Simulation summary

BaCaMg4P4 (P2/m), +3% biaxial strain in the (100) plane by PBE+D3 -> theoretical minimum vertical band gap 1.432 eV
cubic perovskite strontium titanium trioxide, +1.2% axial strain in the [111] direction by GW (G0W0@LDA) -> theoretical minimum vertical band gap 3.768 eV; vs measured: unstrained SrTiO3 (cubic perovskite, Pm-3m): smallest direct gap 3.75 eV (Γ-Γ)
A-type scandium sesquioxide by WC -> theoretical minimum vertical band gap 3.908 eV; vs measured: Sc2O3 (Ia-3): band gap 5.9 eV (single crystal)
orthorhombic AgSbF4 (Cmmm) by GW (G0W0@PBE) -> theoretical minimum vertical band gap 4.190 eV
orthorhombic SnGeSi2O8 (Imm2), +1.5% axial strain in the [010] direction by HSE06@PBE -> theoretical minimum vertical band gap 4.591 eV
tetragonal Pb2CaCl6 (I4/mmm) by r2SCAN -> theoretical minimum vertical band gap 3.011 eV
cubic indium monophosphide (F-43m), ε_biax = +1% in the (001) plane, all other strains zero by GW (G0W0@PBE) -> theoretical minimum vertical band gap 0.741 eV; vs measured: unstrained InP (cubic (-43m), F-43m): band gap 1.35 eV
orthorhombic Al3As2Sb (Imm2), ε_biax = +2% in the (001) plane, all other strains zero by HSE06@PBE -> theoretical minimum vertical band gap 1.777 eV
hexagonal Al2SeS (P-6m2), +0.8% isotropic strain within the (0001) plane by GW (G0W0@PBE) -> theoretical minimum vertical band gap 3.402 eV
cubic Pb2HfTiO6 (Fm-3m), +0.75% isotropic strain within the (001) plane by PBEsol0 (remark: doubtful: the step to a band edge, which was taken from another method's bands, may not hold here) -> theoretical minimum vertical band gap 4.640 eV
tetragonal Ge2SnMgO4 (P4mm), at p = 6 GPa by HSE06@PBE -> theoretical minimum vertical band gap 2.777 eV
indium(II) sulfide, ultrathin sheet by PBEsol -> theoretical minimum vertical band gap 2.005 eV
tetragonal BaCaZr2O6 (P4/mmm) by r2SCAN -> theoretical minimum vertical band gap 4.102 eV
tetragonal RbGaH4 (I-4m2), +4.5% [001]/[110] shear strain by LDA -> theoretical minimum vertical band gap 3.623 eV
tetragonal Cs2SnCdI6 (P4/m), -0.75% isotropic strain within the (100) plane by PBE -> theoretical minimum vertical band gap 1.488 eV
rhombohedral Mg6Sb3As (R-3m), at p = 1 GPa by r2SCAN -> theoretical minimum vertical band gap 0.636 eV
monoclinic GaAlSb2 (Cm) by PBEsol -> theoretical minimum vertical band gap 0.353 eV
Hf2Ti2S7Se (Cm) by PBE0 -> theoretical minimum vertical band gap 1.452 eV
orthorhombic Be3ZnO4 (Amm2) by GW (G0W0@PBE) -> theoretical minimum vertical band gap 5.911 eV
orthorhombic aluminum trihydride (Pnnm), -3% isotropic strain within the (010) plane by HSE06@PBE -> theoretical minimum vertical band gap 4.696 eV; vs measured: unstrained AlH3 (R-3c): optical gap 3.72 eV (powder, UV-vis diffuse reflectance absorption edge)
cubic perovskite caesium lead fluoride, ε = +1% along [111], all other strain components zero by LDA -> theoretical minimum vertical band gap 2.248 eV
AgInCl4 (C2/m) by PBE+D3 -> theoretical minimum vertical band gap 1.745 eV
ZnTe (F-43m), -3% biaxial strain in the (110) plane, other dimensions held by GW (G0W0@PBE) -> theoretical minimum vertical band gap 2.199 eV; vs measured: unstrained ZnTe (zincblende, F-43m): band gap 2.28 eV (300 K)
tetragonal K3Cl2Br (I4/mmm), +3% axial strain in the [110] direction by HSE06@PBE -> theoretical minimum vertical band gap 5.896 eV
orthorhombic Cs2Au2Br5Cl (Fmm2), ε_biax = +3% in the (001) plane, all other strains zero by HSE06@PBE -> theoretical minimum vertical band gap 1.642 eV
HfGeO4 (Cmmm) by GW (G0W0@PBE) -> theoretical minimum vertical band gap 3.061 eV
tetragonal Al4P2AsSb (P-42m) by B3PW91 -> theoretical minimum vertical band gap 1.697 eV
antifluorite dimagnesium germanide, at p = 1 GPa by r2SCAN+rVV10 -> theoretical minimum vertical band gap 1.804 eV; vs measured: Mg2Ge (Fm-3m) at ambient pressure: smallest direct gap 1.64 eV
triclinic Sn3Ge3Si6N16 (P1), -0.75% isotropic strain within the (010) plane by PBEsol -> theoretical minimum vertical band gap 2.639 eV
trigonal K3AgCr2O8 (P-3m1) by HSE06 -> theoretical minimum vertical band gap 3.479 eV
rhombohedral InAlO3 (R3) by PBE0@PBE -> theoretical minimum vertical band gap 4.940 eV
ZrTiSe4, ultrathin sheet, in-plane εxx = εyy = +1.6% by r2SCAN -> theoretical minimum vertical band gap 0.415 eV